Calculated properties

cubic diamond (C) by B3LYP → calculated E$_{gap}$ 6.12 eV [experimental value: band gap = 5.5 eV (diamond, 300 K)]
orthorhombic Ga$_5$Pb$_3$ [C222, #21] by GGA-PBEsol → volume 23.1 Å³ per atom
cubic CrTe [Fm$\bar{3}$m, #225] by GGA-PBEsol → total magnetic moment per atom 1.97 μ_B/atom [experimental value: CrTe (P63/mmc): saturation moment per atom = 1.2 μB]
tetragonal La$_2$Na$_2$SbCl$_5$ [I4/mmm, #139], at a pressure of 8 GPa by SevenNet-l3i5+D3(BJ) (machine-learned potential) → volume 26.9 Å³ per atom
monoclinic Si$_2$GeSb$_4$ [P2$_1$/m, #11] by r²SCAN → ΔH$_f$ 0.38 eV/atom
cubic Ni$_6$La$_6$P$_{17}$ [I$\bar{4}$3m, #217] by GGA-PBE → volume 18.2 Å³ per atom
monoclinic Ga$_3$Tl$_5$ [C2/m, #12] by GGA-PBEsol → mean distance d$_{avg}$ of the 12 nearest atoms from the Tl site 3.279 angstrom
rhombohedral CuMg$_6$S$_7$ [R$\bar{3}$m, #166] by MACE-MPA-0 (machine-learned potential) → volume 17.5 Å³ per atom
LiAgSn [P63/mmc] by GGA-PBE → volume 20.2 Å³ per atom
tetragonal InSc$_2$YN$_4$ [I4/mmm, #139] by HSE → calculated E$_{gap}$ 1.59 eV
tetragonal ordered Ge$_{0.125}$Si$_{0.875}$ [I$\bar{4}$2m, #121], with the lattice vectors of SnSi$_7$ by GFN1-xTB (tight binding) → c$_{13}$ 43.65 GPa, c$_{33}$ 108.8 GPa, c$_{44}$ 53.23 GPa, ν (Hill average) 0.226, longitudinal sound velocity v$_l$ (polycrystalline) 7.125 km/s, aggregate shear-wave velocity V$_S$ 4.240 km/s
monoclinic ZrGeSiO$_6$ [P2, #3] by GGA-PBEsol → effective mass of electrons 0.74 m0
orthorhombic HfSnSe$_4$ [Cmmm, #65] by GGA-PBEsol → ΔH$_f$ -0.66 eV/atom
Bi$_3$Sb$_3$SeS$_2$Te$_6$, nanosheet by LDA (remark: doubtful) → ionization potential 5.14 eV
trigonal ordered Mg$_{0.25}$Zn$_{0.75}$Se [P3m1, #156] by WC → hole effective mass m$_h$* harmonically averaged over directions 0.299 m0
InSe, nanosheet, uniaxial strain ε$_{yy}$ = +0.8%, y in-plane and ⊥ shortest lattice vector by SevenNet-0 (machine-learned potential) → strain energy 0.241 meV per atom, uniaxial membrane stress (negative in compression) 0.268 N/m
BaSn2PAs [P4mm], at 1.5 GPa by GGA-PBEsol (remark: doubtful) → density of states within about 0.2 eV of the Fermi energy 0.410 states/eV per atom
tetragonal Ag$_6$AuPd [P4/mmm, #123] by rVV10 → calculated E$_{gap}$ 0.00 eV
WMo6 [Fmmm], +2.25% biaxial strain in the (001) plane by LDA → density of states within about 0.2 eV of the Fermi energy 0.586 states/eV per atom
monoclinic WHfO$_5$ [C2, #5], +3.6% equibiaxial strain in (100), other strain components zero by SCAN → calculated lowest direct bandgap 2.495 eV
cubic PbCdMg$_2$ [F$\bar{4}$3m, #216] by GGA-PBE → density of states within about 0.2 eV of the Fermi energy 0.405 states/eV per atom
zinc-blende BP, -1% uniaxial strain parallel to [110] by PBE+D3 (remark: doubtful) → volume 11.5 Å³ per atom [experimental value: unstrained BP (F-43m): volume = 11.77 Å³/atom (diffraction)]
rhombohedral Ni$_2$Co$_3$Si$_{10}$ [R$\bar{3}$m, #166], -3% uniaxial strain parallel to [1$\bar{1}$00] by GGA-PBEsol → volume 12.5 Å³ per atom
monoclinic RuTaS$_4$ [P2$_1$/c, #14] by LDA → calculated E$_{gap}$ 0.00 eV